DFT results

Task: estimate the r2SCAN+rVV10 result for NiSb2F12 (nickel(II) hexafluoroantimonate) in P-1.
Answer: density 4.743 g/cm³, mean distance to the nearest neighbour 1.904 Å, lattice constant a 4.876 Å, lattice constant b 5.315 Å, lattice constant c 8.422 Å and mean distance from the Ni site to its 6 nearest neighbours 1.998 Å

Task: estimate the DFT (PBEsol) result for AsGaIn2N2 in Imm2.
Answer: density 6.397 g/cm³, mean distance to the nearest neighbour 2.107 Å, lattice constant a 3.683 Å, lattice constant b 10.73 Å, lattice constant c 5.286 Å and mean distance from the N site to its 4 nearest neighbours 2.138 Å

Task: estimate the DFT (PBEsol) result for ZrW2HfSi4 in Pm.
Answer: density 10.10 g/cm³, mean distance to the nearest neighbour 2.527 Å, lattice constant a 4.953 Å, lattice constant b 3.977 Å, lattice constant c 6.256 Å and β of the conventional cell 90.29 °

Experimentally, unstrained CsCl (Pm-3m) has a density of 3.9887 g/cm³ (273 K).
Q: What does DFT (PBEsol) give for B2 cesium chloride (under biaxial strain of +0.75% in the (001) plane)?
A: The density is 4.096 g/cm³, the mean distance to the nearest neighbour is 3.539 Å, the shortest distance from Cl to its first shell of neighbours is 3.539 Å, the longest distance from Cl to its first shell of neighbours is 3.539 Å and the strain normal to the (001) plane is -0.351 %.

Task: estimate the DFT (PBEsol) result for Cl6KRbTi in F-43m (uniaxial [001] strain of +0.5%).
Answer: density 2.711 g/cm³, mean distance to the nearest neighbour 2.586 Å, shortest distance from Ti to its first shell of neighbours 2.334 Å, longest distance from Ti to its first shell of neighbours 2.337 Å and mean transverse strain -0.158 %

Experiment gives Sn (β (white), I41/amd) a density of 7290 kg/m³ (293 K).
Task: estimate the DFT (r2SCAN) result for Sn (tin) in P63/mmc.
Answer: density 5.578 g/cm³, mean distance to the nearest neighbour 2.838 Å, lattice constant a 4.635 Å, lattice constant c 15.20 Å and mean distance from the Sn site to its 4 nearest neighbours 2.842 Å

In the lab, CoO4Sb2 (P42/mbc) shows a = 8.51, c = 5.92 Å (PbPb2O4 type).
Q: What does DFT (PBE) give for schafarzikite-type CoO4Sb2?
A: The density is 5.525 g/cm³, the mean distance to the nearest neighbour is 2.004 Å, the lattice constant a is 8.610 Å, the lattice constant c is 5.943 Å and the mean distance from the Co site to its 6 nearest neighbours is 2.104 Å.

Q: What does DFT (PBE) give for ordered Hf0.5Zr0.5WSi in P-62m?
A: The density is 11.46 g/cm³, the mean distance to the nearest neighbour is 2.632 Å, the lattice constant a is 7.058 Å, the lattice constant c is 6.986 Å and the mean distance from the W site to its 4 nearest neighbours is 2.591 Å.

Task: estimate the PBE+D3(BJ) result for NbSnTe4 in P-3m1.
Answer: density 7.253 g/cm³, mean distance to the nearest neighbour 2.884 Å, lattice constant a 3.819 Å, lattice constant c 26.17 Å and mean distance from the Nb site to its 6 nearest neighbours 2.824 Å

Q: What does rev-vdW-DF2 give for HgPbS2 in P-6m2?
A: The density is 6.023 g/cm³, the mean distance to the nearest neighbour is 2.602 Å, the lattice constant a is 4.180 Å, the lattice constant c is 17.20 Å and the mean distance from the Pb site to its 3 nearest neighbours is 2.739 Å.

Experiment gives BiFeO3 (R3c) a density of 8.31 g/cm³ (polycrystal, pycnometer).
Q: What does DFT (PBEsol) give for BiFeO3 in Pm-3m (remark: doubtful)?
A: The density is 9.379 g/cm³.

When PtTi (Pm-3m) is measured, a = 3.192 Å (diffraction).
Task: estimate the DFT (PBEsol) result for B2 PtTi.
Answer: density 13.05 g/cm³, mean distance to the nearest neighbour 2.718 Å, lattice constant a 3.139 Å and mean distance from the Pt site to its 8 nearest neighbours 2.718 Å

Task: estimate the DFT (PBEsol) result for B2AsSb in R3m.
Answer: density 5.756 g/cm³, mean distance to the nearest neighbour 2.116 Å, lattice constant a 3.543 Å, lattice constant c 17.38 Å and mean distance from the B site to its 4 nearest neighbours 2.171 Å

Task: estimate the DFT (PBEsol) result for Mn2O3S3Y2 in P-4m2.
Answer: density 4.588 g/cm³, mean distance to the nearest neighbour 2.177 Å, lattice constant a 3.702 Å, lattice constant c 11.40 Å and mean distance from the Mn site to its 5 nearest neighbours 2.063 Å

Q: What does DFT (PBE) give for ordered AlIn0.5Ga0.5O3 in P-6m2?
A: The density is 4.944 g/cm³, the mean distance to the nearest neighbour is 1.994 Å, the lattice constant a is 3.279 Å, the lattice constant c is 12.07 Å and the mean distance from the Al site to its 6 nearest neighbours is 2.089 Å.

Q: What does DFT (PBEsol) give for ordered In0.5Al0.5As in Pmn21?
A: The density is 4.778 g/cm³, the mean distance to the nearest neighbour is 2.496 Å, the lattice constant a is 4.151 Å, the lattice constant b is 7.181 Å, the lattice constant c is 6.800 Å and the mean distance from the As site to its first shell of neighbours is 2.511 Å.